First-principles data

tetragonal Li₂ZnGeSe₄ in I-42m, no. 121 was studied in DFT-HSE06 (remark: doubtful), where its direction-averaged hole mass mh (harmonic mean) equals 0.517 m₀.

Within DFT-PBEsol, LaCuAuGe2 in I-4m2 is found to have a lowest zone-center optical phonon frequency (negative if imaginary) of 26.09 cm-1.

orthorhombic Pt₅Cu₂Al₇ in Cmmm, no. 65 was studied in BEEF-vdW, where its formation enthalpy equals -0.73 eV atom⁻¹.

Within rVV10, trigonal Mo₂Pt₂Se₅Te₃ in P3m1, no. 156 is found to have a volume of 23.9 Å^3/atom.

monoclinic Na₂PtO₃ in C2/m, no. 12 was studied in LDA+U, where its volume equals 10.8 Å^3/atom. In the lab, Na2PtO3 (C2/c) shows a volume of 11.23 Å³/atom (diffraction).

EuZnBi in P63/mmc was studied in DFT-HSE06, where its calculated E_gap equals 0.00 eV.

orthorhombic YCo₂Si₂ in Fmmm, no. 69 (in the UCo₂Si₂ lattice) was studied in MS0, where its calculated E_gap equals 0.00 eV.

tetragonal Ge₂SiN₄ in I-42d, no. 122 (uniaxially strained by +2% along [001], zero transverse strain) was studied in DFT-r2SCAN (remark: doubtful: two programs disagree under PBEsol), where its ΔE vs. the undeformed cell equals 4.347 meV per atom.

Within rMGGAC, tetragonal CHN in I4mm, no. 107 (2 GPa) is found to have a median of the energy distribution of optical transitions of 10.04 eV.

Within SevenNet-l3i5 (machine-learned potential), Ni5Si in C2/m is found to have a volume of 10.7 Å^3/atom.

Within DFT-PBEsol, GaSnO3 in P-31m is found to have an εs of 12.4.

Within evGW0@r²SCAN, orthorhombic Li₂HgGeS₂Se₂ in Fmm2, no. 42 (+2% biaxial strain in (001), no Poisson relaxation) is found to have a calculated E_gap of 2.50 eV.

hexagonal Cs₆AgAuO₂ in P-6m2, no. 187 was studied in WC (remark: doubtful: it includes the strain energy of another functional's geometry), where its formation enthalpy equals -0.68 eV atom⁻¹.

trigonal Ga₂In₄P₅As in P3m1, no. 156 was studied in PET-OMAD-S (machine-learned potential), where its shear modulus (VRH average) equals 32.43 GPa, its polycrystalline Young's modulus (Hill) equals 83.67 GPa, its C11 equals 113.8 GPa, its C12 equals 43.58 GPa, its C13 equals 38.31 GPa and its C33 equals 130.1 GPa.

Within r²SCAN-L, rhombohedral InNi₄Ga₃ in R-3m, no. 166 is found to have a near-Fermi-level density of states (DOS, window half-width ≈ 0.2 eV) of 0.445 states/eV per atom.

Within SCAN+rVV10, C6H14Cl4CoP2 in P21/c is found to have a largest local magnetic moment (spin contribution) of 2.574 μB.

hexagonal Mo₂AlN in P6₃/mmc, no. 194 (in the Mo₂CrN lattice) was studied in mBEEF, where its near-Fermi-level density of states (DOS, window half-width ≈ 0.2 eV) equals 0.685 states/eV per atom.

Hf4PtGa in I422 was studied in MS-B86bl, where its near-Fermi-level density of states (DOS, window half-width ≈ 0.2 eV) equals 1.009 states/eV per atom.

Within rev-vdW-DF2, BaP2O4H4 in Ccce (+1% uniaxial strain along [001], other dimensions held) is found to have an average electron effective mass of 0.74 m₀.

Within WC, trigonal AgCu₅ in P-3m1, no. 164 is found to have a near-Fermi-level density of states (DOS, window half-width ≈ 0.2 eV) of 0.287 states/eV per atom.

orthorhombic FePtCo₁₄ in Amm2, no. 38 was studied in PET-OMat-S (machine-learned potential), where its compression modulus equals 142 GPa.

CrGa3 in I4/mmm was studied in HISS (remark: not the ground state), where its calculated E_gap equals 0.00 eV.

rhombohedral ZnIn₄P₄Se in R3m, no. 160 was studied in PET-OMat-S (machine-learned potential), where its volume equals 26.0 Å^3/atom.

tetragonal TiMnIrCu in P4₂/mmc, no. 131 was studied in PET-OMat-S (machine-learned potential), where its compression modulus equals 161 GPa.

tetragonal HfZr₂NbO₈ in I4/mmm, no. 139 was studied in DFT (LDA) (remark: doubtful: a missing or small moment may come from starting with too little spin, or none), where its near-Fermi-level density of states (DOS, window half-width ≈ 0.4 eV) equals 0.393 states/eV per atom.

Within PET-OMat-S (machine-learned potential), tetragonal Sr₂CuO₂Cl₂ in I4/mmm, no. 139 is found to have a volume of 18.3 Å^3/atom. In the lab, it shows a volume of 17.63 Å³/atom (diffraction).

CuAg3V4O12 in Immm (+1.5% biaxial strain in the (001) plane) was studied in CHGNet 0.3.0 (machine-learned potential), where its ΔE vs. the undeformed cell equals 4.176 meV per atom and its average in-plane normal stress (+ tensile, − compressive) equals 4.123 GPa.

Within SevenNet-0 (machine-learned potential), Hf3Mn2Pd in P4/mmm is found to have a C44 of 31.25 GPa, a Poisson's ratio (Hill) of 0.394, a longitudinal sound velocity vl (polycrystalline) of 4.054 km s⁻¹, an isotropic aggregate VS of 1.695 km s⁻¹ and a Debye temperature derived from elastic moduli of 223.9 K.

Within PET-MAD-S 1.6 (machine-learned potential), rhombohedral Al₅Ga₃N₄As₄ in R3m, no. 160 is found to have a compression modulus of 105 GPa.

Within DFT-HSE06, tetragonal Hf₄MnRh₃ in P4/mmm, no. 123 (uniaxially strained by +0.8% along [110]) is found to have a near-Fermi-level density of states (DOS, window half-width ≈ 0.2 eV) of 0.405 states/eV per atom, a ΔE vs. the undeformed cell of 0.706 meV per atom and an axial stress under uniaxial loading (tensile positive) of 1.566 GPa.

cubic BeHg₃S₄ in P-43m, no. 215 (0.5 GPa) was studied in DFT-r2SCAN, where its volume equals 22.4 Å^3/atom.

Within DFT-PBEsol, tetragonal CaCuFeGe₂ in I-4m2, no. 119 ((001)-plane biaxial strain: -2.4%) (remark: not the ground state) is found to have a lattice strain Δd/d0 of the (001) planes of 2.572 %.